DFT results

| Compound | Space group | System | Method | Remark | Result | lab value |
|---|---|---|---|---|---|---|
| bismuth iron oxide | R3c, No. 161 | (10-10)-plane biaxial strain: +1% | LDA | - | D(E) averaged from about 0.2 eV below to about 0.2 eV above E_F 0.661 states/eV per atom; near-E_F spin polarization -66.00 %; maximum local spin moment 2.178 μB; strain energy E_s 1.219 meV atom⁻¹; mean in-plane stress (negative in compression) 1.794 GPa | unstrained BiFeO3 (R3c): ordered moment 3.8 μB (for Fe, approximate) |
| HfTi3N4 | C2/m, No. 12 | (100)-plane biaxial strain: +1.2% | PBEsol | - | D(E) averaged from about 0.4 eV below to about 0.4 eV above E_F 0.398 states/eV per atom; strain energy E_s 4.634 meV atom⁻¹; mean in-plane stress (negative in compression) 6.348 GPa | - |
| CuSbCl4 | P2/m, No. 10 | - | r²SCAN | - | calculated minimum vertical band gap 1.304 eV | - |
| MgCdZn2O4 | Amm2 | +2.4% biaxial strain in the (001) plane, other dimensions held | HSE06@PBE | - | calculated band gap 2.19 eV | - |
| Pb3GeO4 | Cm, No. 8 | at the lattice parameters of Sn3GeO4 | rev-vdW-DF2 | - | mean nearest-neighbour distance 2.150 Å; average of the 4 shortest interatomic distances from the Pb site 2.373 Å | - |
| monoclinic lithium metaborate | - | -0.75% [001] uniaxial strain | PBEsol | - | calculated minimum vertical band gap 5.574 eV | unstrained LiBO2 (P21/c): optical gap 7.56 eV (vacuum-UV transmission cutoff) |
| rock-salt hafnium(III) nitride | Fm-3m, No. 225 | - | PBEsol | - | D(E) averaged from about 0.2 eV below to about 0.2 eV above E_F 0.302 states/eV per atom; mean Fermi velocity ⟨v_F⟩ 10.91 10⁵ m/s | - |
| TaNbN2 | P-6m2, No. 187 | (0001)-plane biaxial strain: +2% | PET-OMAD-S (machine-learned potential) | - | atomic volume 10.7 Å3/atom | - |
| Sn2Sb2Se5 | Cm, No. 8 | (001)-plane biaxial strain: +2.4% | PBEsol | - | atomic volume 28.4 Å3/atom | - |
| InGaAl2Se6 | Cm, No. 8 | - | HSE06@PBE | - | calculated band gap 1.40 eV | - |
| AuSn | P63/mmc, No. 194 | at the lattice parameters of PtSn | PBEsol | - | D(E) averaged from about 0.2 eV below to about 0.2 eV above E_F 0.312 states/eV per atom; mean Fermi velocity ⟨v_F⟩ 11.26 10⁵ m/s | - |
| wurtzite gallium monophosphide | - | - | LDA | - | elastic stiffness coefficient c13 43.23 GPa; elastic stiffness coefficient c33 196.5 GPa; elastic stiffness coefficient c44 42.29 GPa; Poisson's ratio ν_H in the Hill approximation 0.262; hardness (Vickers, empirical estimate) 7.887 GPa; longitudinal sound velocity v_l (polycrystalline) 6.230 km/s | GaP (F-43m): Poisson's ratio 0.31 (single crystal), Knoop hardness 8.24 GPa, longitudinal speed of sound 6.32 km/s (298 K) |
| Ti3Pt2CuAl6 | Imm2 | +2% biaxial strain in the (010) plane | EAM (force field) | - | strain energy E_s 3.805 meV atom⁻¹; mean in-plane stress (negative in compression) 1.744 GPa | - |
| ScMn5Sn2C2 | I4/mmm | -1.5% biaxial strain in the (110) plane | MACE-MPA-0 (machine-learned potential) | - | atomic volume 13.0 Å3/atom | - |
| Cs2TiGe3O9 | P63/m, No. 176 | (0001)-plane biaxial strain: +0.75% | PET-MAD-S 1.6 (machine-learned potential) | - | strain energy E_s 0.691 meV atom⁻¹; mean in-plane stress (negative in compression) 0.915 GPa | - |
| HfWO5 | Pmn21, No. 31 | under an applied pressure of 6 GPa | PBEsol | - | unit cell dimension a 3.797 Å; b lattice parameter 3.855 Å; length of lattice vector c 13.08 Å; ρ 7.675 g/cm3; mean nearest-neighbour distance 1.881 Å; average of the 5 shortest interatomic distances from the Hf site 2.007 Å | - |
| barium tritelluride | P-421m, No. 113 | - | r²SCAN | - | enthalpy of formation -1.07 eV atom⁻¹ | - |
| Sb2GaN3 | Cm | - | LAK | - | calculated band gap 1.07 eV | - |
| AgInSnO4 | Pmc21, No. 26 | - | SevenNet-l3i5 (machine-learned potential) | without LO-TO splitting | ω_max(Γ) 599 cm^-1 | - |
| TlSe-type InGaSe2 | - | under biaxial strain of -4.5% in the (100) plane, other dimensions fixed | r²SCAN | - | mean nearest-neighbour distance 2.562 Å; shortest bond length from Se to its first coordination sphere 2.408 Å; largest Se–ligand distance in the first coordination shell 2.408 Å | - |
| lanthanum copper oxysulfide | P4/nmm, No. 129 | - | PBE0 | - | calculated minimum vertical band gap 3.581 eV | band gap 3.1 eV (ZrCuSiAs type, direct) |
| AlBiO3 | R-3, No. 148 | (0001)-plane biaxial strain: +1.2% | MACE-MPA-0+D3(BJ) (machine-learned potential) | - | atomic volume 13.8 Å3/atom | - |
| Na2PtC2 | P-3m1, No. 164 | - | r²SCAN | - | ρ 4.875 g/cm3; mean nearest-neighbour distance 1.956 Å; unit cell dimension a 4.481 Å; length of lattice vector c 5.193 Å; average of the 15 shortest interatomic distances from the Na site 3.218 Å | a = 4.503, c = 5.205 Å (powder) |
| ZrTiSiGe | Pmm2, No. 25 | - | r²SCAN | doubtful: it includes the strain energy of another functional's geometry | enthalpy of formation -0.51 eV atom⁻¹ | - |